{"compound": "TaIrAl", "space_group": "Imma", "method": "PET-OMat-S (machine-learned potential)", "volume per atom [Å³ per atom]": 15.5}
{"compound": "rock-salt AlN", "system": "(001) biaxial strain, ε = +1%", "measured": "unstrained AlN (P63mc): volume 10.43 Å³/atom (diffraction)", "method": "r2SCAN", "volume per atom [Å³ per atom]": 8.3}